First-principles data

We ran r2SCAN+rVV10 on KPdH4 (P4/mmm) and found that its net moment is 0.00 μB per atom.
When CsP4O6Cl (P6/mmm) is calculated with the Bethe-Salpeter equation (on r2SCAN's bands), the binding energy of the lowest singlet exciton by the Bethe-Salpeter equation is 0.737 eV, the height of the first bright exciton above the lowest singlet is 0.000 meV, the separation of the lowest singlet from the first that isn't dark is 0.000 meV, the total oscillator strength of the first bright exciton is 5.56 per nm³, the best-polarised oscillator strength of the first bright exciton is 8.3 per nm³ and the height of the lowest singlet exciton above the lowest triplet is 647.3 meV.
We ran r2SCAN+rVV10 on Ca3Cu2Al2As4 (R-3m) and found that its energy of formation is -0.88 eV per atom.
When P2S (Imm2) is calculated with r²SCAN, the volume is 24.8 Å³ per atom.
We ran r²SCAN on KLiZnS2 (P3m1) and found that its density-of-states mass of the electrons is 0.27 mₑ, its electron mass in the lightest direction is 0.23 mₑ, its electron mass in the heaviest direction is 0.44 mₑ, its electrons' distance to the next band at their edge is 2.33 eV, its density-of-states mass of the holes is 3.15 mₑ and its hole mass in the lightest direction is 1.17 mₑ.
When Ba3GeO (R-3c) (element: Ba) is calculated with PET-OMAD, harmonic, on a structure that the potential relaxed and DFT didn't, the lowest optical phonon at Γ (negative if imaginary) by a learned potential is 9 cm⁻¹, the highest phonon at Γ without the LO shift by a learned potential is 280 cm⁻¹, the lowest phonon among the waves that double the cell (negative if imaginary) by a learned potential is 24 cm⁻¹, the most imaginary phonon (negative, or 0 if there is none) by a learned potential is 0 cm⁻¹, the top of the phonon spectrum by a learned potential is 297 cm⁻¹ and the mean phonon frequency by a learned potential is 110 cm⁻¹.
When Ga4Al2O9 (C2/m) is calculated with r²SCAN, the density is 5.25 g/cm³, the energy above competing phases is 3 meV/atom and the cohesive energy is 5.43 eV/atom.
We ran GGA-PBEsol on Tb2ZnSb4 (P-4m2) and found that its mean linear thermal expansion at 300 K in the full quasi-harmonic approximation by PBEsol is 13.6 10⁻⁶/K and its share of the other modes' expansion at 300 K that stiffening modes cancel, by PBEsol is 0.0 %.
When Zr2ZnGa5 (I4/mmm) is calculated with r²SCAN, the net moment is 0.00 μB per atom.
When AgGaSiSe4 (I-4) is calculated with at 0 K, r2SCAN, the largest clamped Pockels coefficient r is 4.56 pm/V, the largest clamped n³r is 81.0 pm/V and the clamped n³r over the permittivity along the field in the best direction is 8.63 pm/V.
We ran r2SCAN+rVV10 on Ac2Os2I (P-6m2) and found that its energy of formation is -0.62 eV per atom.
We ran r²SCAN on Li2BiSb (Fm-3m) and found that its spin polarisation of the current, negative for the minority spin is 0.0 %, its lowest plasma frequency of any direction is 9.81 eV, its highest plasma frequency of any direction is 9.81 eV, its resistivity times mean free path is 8.2 10⁻¹⁶ Ω m², its resistivity times mean free path, along the best axis is 8.2 10⁻¹⁶ Ω m² and its resistivity times mean free path, along the worst axis is 8.2 10⁻¹⁶ Ω m².
When Ag3O (R-3) is calculated with r²SCAN, the energy of formation is -0.09 eV per atom.
We ran the learned potential PET-MAD, at its own relaxed structure and not DFT's on Sr2Po5Te (P4/mmm) and found that its volume in a learned potential, at its own relaxed structure is 38.42 Å³ per atom and its formation energy in a learned potential, at its own relaxed structures is -0.877 eV per atom.
We ran r²SCAN on RaThO3 (P4/mbm) and found that its energy of formation is -3.55 eV per atom.
Experimentally, WO2 (P21/c) has a volume of 11.09 Å³/atom (diffraction). When tungsten dioxide (WO2) (P63/mmc) is calculated with HSE06+D3, the volume is 11.0 Å³ per atom.